DFT results

Compound, Symmetry, Case, Theory, Remark, Result, measured
ordered Hf₀.₄Zr₀.₆S₂, -, "free-standing 2D crystal, biaxially strained in plane by -2.4%", r2SCAN, -, lowest q = 0 optical phonon frequency ν_opt (minus sign if imaginary) 25.33 cm⁻¹, -
ordered Mg₀.₄Zn₀.₆O, I4̄m2, -, rigid-ion Morse (force field), -, average volume per atom 12 Å³ per atom, -
BaCd2Sb2, P-3m1, -, RPBE+D3, doubtful, mean density of states in a window of roughly ±0.2 eV centred on EF 0.036 states/eV per atom, -
GaAl3N4, P-43m, +1.6% biaxial strain in the (001) plane, PBE+D3, -, theoretical smallest valence-to-conduction band gap at the same k-point 3.283 eV, "Al0.75Ga0.25N (alloy, wurtzite, P63mc): band gap 5.25 eV (film, 300 K, deep-UV photoluminescence)"
GaInSe₃, P6₃/mmc, -, r2SCAN, -, calculated density 5.618 g/cm^3; average nearest-neighbor distance 2.597 Å; a 4.187 Å; lattice constant c 16.41 Å; mean distance between the Se site and its first-shell neighbors 2.677 Å, -
TiHf₂O₆, I4/mmm, at 12 GPa, PBEsol, -, average volume per atom 10 Å³ per atom, -
TiAl₂BaO₆, P4/mmm, -, rSCAN, -, directionally averaged hole effective mass (harmonic mean) 1.866 m_e, -
Ba3Si6N4O9, P3, "+3% biaxial strain in the (0001) plane, other dimensions held", SevenNet-l3i5 (machine-learned potential), -, strain energy Es 18.32 meV atom⁻¹; average in-plane stress (tensile positive) 6.374 GPa, -